When tetragonal CaMg₂Pd₃ (P4/mmm, tetragonal) is calculated with optPBE-vdW, the formation energy is -0.71 eV/atom.

We ran PBEsol on trigonal Al₅InAs₆ (P3̄1m, trigonal) (-1% uniaxial strain parallel to [11̄00]) and found that its volume is 18.8 Å³/atom.

We ran r2SCAN on monoclinic Sr₃Mg₂As₄ (C2/m, monoclinic) and found that its highest zone-centre vibration of the computed cell is 286.8 cm⁻¹.

We ran rVV10 on monoclinic AuPS₂ (Pm, monoclinic) (+1% (100) biaxial strain) (remark: without LO-TO splitting) and found that its highest zone-center phonon is 548 cm-1.

When tetragonal Cd₂AsI (I4̄2d, tetragonal) is calculated with PBEsol+D3, the shear modulus (Hill average) is 8.80 GPa, the Young's modulus (Hill average) is 24.78 GPa, the elastic constant C11 is 49.51 GPa, the elastic constant C12 is 42.77 GPa and the elastic constant C13 is 40.50 GPa.

We ran r2SCAN on cubic CdZrF₆ (Fm3̄m, cubic) (under 16 GPa pressure) (remark: without LO-TO splitting) and found that its highest zone-center phonon is 795 cm-1.

We ran PBEsol on hexagonal Na₆AgAuO₂ (P6̄m2, hexagonal) and found that its calculated smallest direct gap is 0.534 eV.

When Mg2Ge3S3Se2 (R-3m) is calculated with BLYP, the formation energy is -0.75 eV/atom.

When Al4CS2O2 (Cmc21) is calculated with r2SCAN+rVV10, the formation energy is -1.64 eV/atom.

We ran HSE06 on tetragonal PbHg₂ZnS₄ (I4̄2m, tetragonal) (in the CdHg₂ZnS₄ lattice) and found that its calculated smallest direct gap is 2.439 eV.

We ran WC on Ir5Al4Ge (P4/mmm) (+2% uniaxial strain along [110], other dimensions held) (remark: doubtful) and found that its density of states within about 0.2 eV of the Fermi level is 0.350 states/eV per atom.

We ran r2SCAN on orthorhombic ordered Mg₀.₂₅Zn₀.₇₅Se₀.₇₅Te₀.₂₅ (Amm2, orthorhombic) (-1.5% (001) biaxial strain) and found that its static dielectric constant is 8.9.

We ran r2SCAN on MgFeNi2C (P4/mmm) (-0.5% uniaxial strain along [100]) (remark: doubtful) and found that its volume is 11.2 Å³/atom.

When LaAsO4 (I41/amd) is calculated with vdW-DF-cx, the formation energy is -2.44 eV/atom. As measured, LaAsO4 (P21/c) has a formation enthalpy of -1556.9 kJ/mol (298 K).

When rhombohedral ordered In₀.₈Ga₀.₂As₀.₆Sb₀.₄ (R3m, rhombohedral) is calculated with PET-OMat-S (machine-learned potential), the lowest optical phonon at the zone centre (negative if imaginary) is 25.61 cm⁻¹.

When tetragonal Rb₂CdO₂ (I4/mmm, tetragonal) is calculated with r2SCAN (remark: without LO-TO splitting), the highest zone-center phonon is 633 cm-1.

We ran PBEsol on BeZn3Te4 (P-43m) (+0.75% biaxial strain in the (111) plane) and found that its energy relative to the unstrained cell is 0.918 meV/atom and its mean in-plane stress, positive in tension is 0.822 GPa.

We ran HSE06 on SrCuGaN (P4/nmm) and found that its calculated band gap is 0.00 eV.

We ran r2SCAN on hexagonal Al (P6̄2m, hexagonal) (remark: doubtful: the k-mesh, or the interpolation on it, may be too coarse) and found that its density of states within about 0.2 eV of the Fermi level is 0.393 states/eV per atom.

When monoclinic BaYAuTe₃ (P2₁/m, monoclinic) is calculated with PET-OMAD-S (machine-learned potential) (remark: without LO-TO splitting), the highest zone-center phonon is 178 cm-1.

When orthorhombic SrLuAgSe₃ (Cmcm, orthorhombic) is calculated with r2SCAN+D3(BJ), the volume is 24.5 Å³/atom.

When trigonal ordered In₀.₅Al₀.₅P₀.₂₅As₀.₇₅ (P3m1, trigonal) (-2.4% (101̄0) biaxial strain) is calculated with PET-MAD-S 1.6 (machine-learned potential), the volume is 24.2 Å³/atom.

We ran PBEsol+DMFT on tetragonal Ti₂IrSi₃ (P4/mmm, tetragonal) and found that its calculated band gap is 0.00 eV.

We ran PBEsol on orthorhombic Al₄InNAs₄ (Imm2, orthorhombic) and found that its transverse speed of sound in a polycrystal is 3.098 km/s and its elastic Debye temperature is 373.5 K.

When hexagonal Co₃Si (P6₃/mmc, hexagonal) (+2% (101̄0) biaxial strain) is calculated with HISS, the calculated band gap is 0.00 eV. Measurements on unstrained Co3Si (phase not stated) find a band gap of 0 eV (metallic, no gap).

We ran PBEsol on LuBiO4 (C2/c) and found that its calculated smallest direct gap is 0.592 eV.

We ran PET-OMat-S (machine-learned potential) on orthorhombic CaLa₂PtAl₃Ge₂ (Amm2, orthorhombic) and found that its formation energy is -0.81 eV/atom.

When trigonal SnZr₃SSe₇ (P3m1, trigonal) is calculated with rVV10, the volume is 26.0 Å³/atom.

We ran SevenNet-l3i5 (machine-learned potential) on MnRh (Pmma) (remark: not the ground state) and found that its volume is 13.0 Å³/atom. Experiment gives MnRh (Pm-3m) a volume of 14.10 Å³/atom (diffraction).

When SrGeAs2O8 (C2/m) is calculated with HSE06, the lowest optical phonon at the zone centre (negative if imaginary) is 20.59 cm⁻¹.

We ran r2SCAN on monoclinic ordered PbS₀.₂₅Te₀.₇₅ (C2/m, monoclinic) ([010] axis strained by +1.5%, remaining dimensions unchanged) and found that its energy relative to the unstrained cell is 1.752 meV/atom and its uniaxial stress, positive in tension is 1.132 GPa.

We ran PBEsol on hexagonal Ti₆CSb₂ (P6̄2m, hexagonal) and found that its formation energy is -0.54 eV/atom.